First-principles data

ordered Ga₀.₆Al₀.₄P in I4̄m2 (same cell size and shape as Ga₃Al₂As₅) was studied in DFT (PBE) (remark: doubtful), where its mean clamped-ion dielectric constant equals 10.86 and its static refractive index n(0) averaged over directions equals 3.296.

AlN₂Y in P3m1 was studied in DFT (r2SCAN), where its m_e* equals 0.32 mₑ.

Sn2ZnS2Se in Imm2 was studied in vdW-DF-cx, where its mean density of states in a window of roughly ±0.2 eV centred on E_F equals 0.145 states/eV per atom.

CdO₆Sn₂Zn in R3 was studied in DFT (LDA) (remark: doubtful), where its reciprocal of the direction-averaged inverse hole effective mass equals 2.861 mₑ.

Co₂IrRu in P4/mmm was studied in DFT (PBE), where its ρ_calc equals 13.76 g cm⁻³, its average nearest-neighbor distance equals 2.585 Å, its unit-cell edge length a equals 3.716 Å, its lattice parameter c equals 3.595 Å and its mean Ir-site bond distance (CN = 12) equals 2.599 Å.

Cd2ZnSe3 in P3m1 (+1.5% biaxial strain in the (11-20) plane, other dimensions held) was studied in DFT (PBEsol), where its m_e* equals 0.06 mₑ.

Within DFT (PBEsol), TaRuCoAl in P4mm (+1.5% biaxial strain in the (001) plane) is found to have a min. optical phonon freq. at Γ (imag. as negative) of 134.8 cm⁻¹.

fluorite-type nickel disilicide was studied in DFT (PBE), where its V/N equals 13.4 Å3/atom. Experiment gives it a volume of 13.17 Å³/atom (diffraction).

Within DFT (PBE), KNaCl2 in P-3m1 (+1.5% biaxial strain in the (0001) plane, other dimensions held) is found to have a static ε_r of 6.9.

Within PET-OMat-S (machine-learned potential), CdO₃Zn₂ in Cm (+2.4% equibiaxial strain in (001)) is found to have a strain energy E_s of 8.569 meV/atom and an avg. in-plane stress (+ = tension) of 4.062 GPa.

layered perovskite distrontium ruthenate in I4/mmm (-1.6% equibiaxial strain in (001)) was studied in DFT (PBE), where its V/N equals 13.6 Å3/atom. In the lab, unstrained Sr2RuO4 (I4/mmm) shows a volume of 13.60 Å³/atom (diffraction).

WMoS4 in P-6m2 (at 0.5 GPa) was studied in PBE+D3(BJ), where its V/N equals 17.2 Å3/atom.